Computed values

Compound & Space group & Functional & Remark & Result & experimental value \\
\hline
MgFe$_4$Rh$_5$ & P4/mmm & MACE-MPA-0 (machine-learned potential) & - & C44 98.33 GPa; VRH Poisson's ratio 0.333; longitudinal acoustic velocity (polycrystalline average) 5.387 km s⁻¹; polycrystalline transverse sound velocity 2.697 km s⁻¹; elastic Debye temperature θ$_D$ 373.3 K & - \\
YRuZn$_2$ & I4/mmm & PET-OMat-S (machine-learned potential) & - & C44 50.28 GPa; VRH Poisson's ratio 0.361; longitudinal acoustic velocity (polycrystalline average) 4.360 km s⁻¹; polycrystalline transverse sound velocity 2.034 km s⁻¹; elastic Debye temperature θ$_D$ 264.2 K & - \\
SbScO$_3$ & R3m & HSE06 & - & C44 24.40 GPa; VRH Poisson's ratio 0.316; longitudinal acoustic velocity (polycrystalline average) 5.294 km s⁻¹; polycrystalline transverse sound velocity 2.745 km s⁻¹; elastic Debye temperature θ$_D$ 371.9 K & - \\
InSnSb & P3m1 & SevenNet-l3i5 (machine-learned potential) & - & C44 16.14 GPa; VRH Poisson's ratio 0.340; longitudinal acoustic velocity (polycrystalline average) 2.615 km s⁻¹; polycrystalline transverse sound velocity 1.289 km s⁻¹; elastic Debye temperature θ$_D$ 137.3 K & - \\
Sc$_5$N$_4$ & R$\bar{3}$m & PET-OMAD-S (machine-learned potential) & - & C44 46.85 GPa; VRH Poisson's ratio 0.269 & - \\
ScMnFe$_4$ & F$\bar{4}$3m & PBEsol & - & C44 96.32 GPa; largest local magnetic moment (spin contribution) 3.228 Bohr magnetons; VRH Poisson's ratio 0.290 & - \\
Cs$_2$MgCrH$_6$ & P$\bar{3}$m1 & PBEsol & - & C44 6.02 GPa; largest local magnetic moment (spin contribution) 1.504 Bohr magnetons; VRH Poisson's ratio 0.258; longitudinal acoustic velocity (polycrystalline average) 3.175 km s⁻¹; polycrystalline transverse sound velocity 1.814 km s⁻¹; elastic Debye temperature θ$_D$ 233.8 K & - \\
FeCuO$_3$ & R$\bar{3}$ & PET-OMat-S+D3(BJ) (machine-learned potential) & not the ground state & C44 83.26 GPa; VRH Poisson's ratio 0.315; longitudinal acoustic velocity (polycrystalline average) 7.150 km s⁻¹; polycrystalline transverse sound velocity 3.718 km s⁻¹; elastic Debye temperature θ$_D$ 575.0 K & - \\
Zr$_2$MoSi$_2$ & P4/mbm & PET-MAD-S 1.6 (machine-learned potential) & - & C44 111.7 GPa; highest phonon frequency at q = 0 for the cell used in the calculation 427.1 cm⁻¹; VRH Poisson's ratio 0.206; longitudinal acoustic velocity (polycrystalline average) 6.904 km s⁻¹; polycrystalline transverse sound velocity 4.201 km s⁻¹; elastic Debye temperature θ$_D$ 536.9 K & - \\
Au2In3 & P-3m1 & SevenNet-0 (machine-learned potential) & - & C44 3.48 GPa; VRH Poisson's ratio 0.449 & - \\
MgIrRhAl & F-43m & vdW-DF2 & - & C44 77.47 GPa; VRH Poisson's ratio 0.275; longitudinal acoustic velocity (polycrystalline average) 5.145 km s⁻¹; polycrystalline transverse sound velocity 2.868 km s⁻¹; elastic Debye temperature θ$_D$ 385.2 K & - \\
VNi2Al3 & P4/mmm & MACE-MPA-0 (machine-learned potential) & - & C44 113.6 GPa; VRH Poisson's ratio 0.316; longitudinal acoustic velocity (polycrystalline average) 6.492 km s⁻¹; polycrystalline transverse sound velocity 3.369 km s⁻¹; elastic Debye temperature θ$_D$ 480.9 K & - \\
BaVRuO$_6$ & P312 & CHGNet 0.3.0 (machine-learned potential) & not the ground state & C44 24.51 GPa; VRH Poisson's ratio 0.347; longitudinal acoustic velocity (polycrystalline average) 4.647 km s⁻¹; polycrystalline transverse sound velocity 2.248 km s⁻¹; elastic Debye temperature θ$_D$ 306.1 K & - \\
Y2Co3Rh & R-3m & MACE-MPA-0 (machine-learned potential) & not the ground state & C44 37.98 GPa; highest phonon frequency at q = 0 for the cell used in the calculation 232.2 cm⁻¹; VRH Poisson's ratio 0.357; longitudinal acoustic velocity (polycrystalline average) 4.496 km s⁻¹; polycrystalline transverse sound velocity 2.119 km s⁻¹; elastic Debye temperature θ$_D$ 280.6 K & - \\
PtPd$_2$Ag$_3$ & P$\bar{3}$m1 & SOGGA & - & C44 44.93 GPa; VRH Poisson's ratio 0.362 & - \\
ScHfSn & P4/nmm & PET-OMat-S (machine-learned potential) & - & C44 35.42 GPa; VRH Poisson's ratio 0.312; longitudinal acoustic velocity (polycrystalline average) 3.877 km s⁻¹; polycrystalline transverse sound velocity 2.026 km s⁻¹; elastic Debye temperature θ$_D$ 235.8 K & - \\
CaYCu$_2$Ge$_2$ & P$\bar{3}$m1 & PET-OMAD-S (machine-learned potential) & - & C44 41.95 GPa; VRH Poisson's ratio 0.262; longitudinal acoustic velocity (polycrystalline average) 4.597 km s⁻¹; polycrystalline transverse sound velocity 2.611 km s⁻¹; elastic Debye temperature θ$_D$ 323.6 K & - \\
SrPdSb & I4$_1$md & SevenNet-l3i5 (machine-learned potential) & - & C44 13.34 GPa; VRH Poisson's ratio 0.388; longitudinal acoustic velocity (polycrystalline average) 3.533 km s⁻¹; polycrystalline transverse sound velocity 1.514 km s⁻¹; elastic Debye temperature θ$_D$ 168.7 K & - \\
Ba2La2CoTe2O12 & R-3 & r2SCAN & - & C44 49.98 GPa; largest local magnetic moment (spin contribution) 2.635 Bohr magnetons; VRH Poisson's ratio 0.295; longitudinal acoustic velocity (polycrystalline average) 5.130 km s⁻¹; polycrystalline transverse sound velocity 2.767 km s⁻¹; elastic Debye temperature θ$_D$ 383.8 K & ordered moment 0.63 μB (for Co, 1.6 K, powder neutron diffraction) \\
ordered AlP$_{0.25}$As$_{0.25}$Sb$_{0.5}$ & P3m1 & PET-OMAD-S+D3(BJ) (machine-learned potential) & - & C44 26.51 GPa; VRH Poisson's ratio 0.305; empirical-model Hv 4.363 GPa; longitudinal acoustic velocity (polycrystalline average) 5.151 km s⁻¹; polycrystalline transverse sound velocity 2.726 km s⁻¹; elastic Debye temperature θ$_D$ 312.7 K & - \\
Sc$_2$SbTe & R$\bar{3}$m & PET-MAD-S 1.6 (machine-learned potential) & - & C44 45.20 GPa; VRH Poisson's ratio 0.263; longitudinal acoustic velocity (polycrystalline average) 4.421 km s⁻¹; polycrystalline transverse sound velocity 2.506 km s⁻¹; elastic Debye temperature θ$_D$ 281.3 K & - \\
V$_2$MnCo$_9$ & P4/mmm & MACE-MPA-0 (machine-learned potential) & - & C44 140.1 GPa; VRH Poisson's ratio 0.267 & - \\
Zr4NiGa & I422 & MACE-MPA-0 (machine-learned potential) & - & C44 39.46 GPa; VRH Poisson's ratio 0.357; longitudinal acoustic velocity (polycrystalline average) 4.542 km s⁻¹; polycrystalline transverse sound velocity 2.140 km s⁻¹; elastic Debye temperature θ$_D$ 266.2 K & - \\
MnFeCoNi & I-4m2 & MACE-MPA-0 (machine-learned potential) & - & C44 124.4 GPa; VRH Poisson's ratio 0.253 & MnFeCoNi (Fm-3m): Poisson's ratio 0.22 (polycrystal) \\